Computed values

| Compound | Space group | Case | lab value | Theory | Remark | Calculated energy gap [eV] |
|---|---|---|---|---|---|---|
| Cd<sub>4</sub>HgZnS<sub>6</sub> | Cm, monoclinic | at 2 GPa | - | LDA | - | 0.62 |
| YInO<sub>3</sub> | R3c, rhombohedral | - | YInO3 (P63cm): band gap = 3.8 eV (powder, diffuse reflectance edge) | HSE06 | - | 4.24 |
| Ag<sub>2</sub>AuSn | F-43m, cubic | on the lattice of Li2AuSn | - | PBEsol | - | 0.00 |
| AlN | F-43m | +2% biaxial strain in the (111) plane, other dimensions held | unstrained AlN (zinc blende, F-43m): band gap = 5.34 eV (indirect) | PBE0 | - | 5.15 |
| V2AlC MAX phase | P63/mmc | -2% biaxial strain in the (0001) plane | unstrained V2AlC (MAX phase, P63/mmc): band gap = 0 eV (a metal, no gap) | PBE | - | 0.00 |
| TiGeO<sub>4</sub> | Cmmm, orthorhombic | -0.5% biaxial strain in the (010) plane | - | GW (G₀W₀@PBE) | - | 2.93 |
| matlockite-type PbFBr | - | - | - | PBE0 | - | 4.36 |
| Nb<sub>3</sub>VN<sub>4</sub> | P-6m2, hexagonal | - | - | PBEsol | - | 0.00 |
| AgF<sub>2</sub> | P2<sub>1</sub>/c, monoclinic | - | AgF2 (alpha-AgF2, Pbca): band gap = 2.2 eV (ceramic, spectroscopic ellipsometry) | revPBE | - | 0.00 |
| zinc-blende CdS | F-43m | - | band gap = 2.5 eV | GW (G₀W₀@PBE) | - | 2.15 |
| ScInAl<sub>2</sub>N<sub>4</sub> | Pm, monoclinic | +1% biaxial strain in the (100) plane | - | GW (G₀W₀@PBE) | - | 3.12 |
| Rb<sub>5</sub>Cl<sub>3</sub>Br<sub>2</sub> | Immm, orthorhombic | - | - | HSE06@PBE | - | 5.69 |
| YPb3 | Pm-3m | - | band gap = 0 eV (L1_2, a metal, no gap) | rSCAN | - | 0.00 |
| TaNb<sub>2</sub>N<sub>3</sub> | Amm2, orthorhombic | - | - | r²SCAN+rVV10 | - | 0.00 |
| SnGeBi<sub>2</sub>Te<sub>5</sub> | R3m, rhombohedral | - | - | HSE06 | doubtful: the gap is so narrow that the bands may be crossed or inverted | 0.12 |
| PbSrZr<sub>2</sub>O<sub>6</sub> | Amm2, orthorhombic | - | - | HSE06@PBE | - | 4.99 |